Computed values

As measured, unstrained RuSrO3 (Pnma) has a volume of 12.08 Å³/atom (diffraction). With MACE-MPA-0 (machine-learned potential), we obtain for RuSrO3 (space group I4/mcm) (+2% uniaxial strain along [001]) an atomic volume of 12.6 Å^3/atom.

Calculations on CuAg3 (space group Pm-3m) with PBEsol+SOC yield an atomic volume of 15.4 Å^3/atom.